Computed values

D03 LaMg3 by DFT (PBEsol) (remark: without LO-TO splitting) => top zone-centre optical mode 230 cm^-1
MoSiC2 in P-4m2 by MACE-MPA-0 (machine-learned potential) (remark: without LO-TO splitting) => top zone-centre optical mode 706 cm^-1
moissanite-6H (CSi), (11-20) biaxial strain, ε = +1.6% by DFT (PBEsol) (remark: without LO-TO splitting) => top zone-centre optical mode 897 cm^-1; vs experimental value: unstrained CSi (3-layer polytype, F-43m): highest zone-centre phonon = 795 cm⁻¹ (Raman)
KYS2 in R-3m by PET-OMAD-S (machine-learned potential) (remark: without LO-TO splitting) => top zone-centre optical mode 266 cm^-1
AlBP2 in #160 by DFT (PBEsol) (remark: without LO-TO splitting) => top zone-centre optical mode 707 cm^-1
C2HfSi in #156 by DFT (PBEsol) (remark: without LO-TO splitting) => top zone-centre optical mode 785 cm^-1
Nb2W3 in #139 by SevenNet-0 (machine-learned potential) (remark: without LO-TO splitting) => top zone-centre optical mode 168 cm^-1
AlAs3Ga2 in #119 by DFT (PBEsol) (remark: without LO-TO splitting) => top zone-centre optical mode 373 cm^-1